According to DFT (LDA), Cu2PbO2 (C2/c) has a volume of 13.9 Å³/atom. In the lab, it shows a volume of 15.08 Å³/atom (diffraction).